Calculated properties

r²SCAN+rVV10 run on O5P2 (R-3m) finished: bulk modulus B = 88 GPa; vs measured: O5P2 (amorphous): bulk modulus = 24.8 GPa (293 K)
r²SCAN+D4 run on Ag3PS4 (Pmn21) finished: volume per atom = 20.9 Å³/atom; vs measured: volume = 21.32 Å³/atom (diffraction)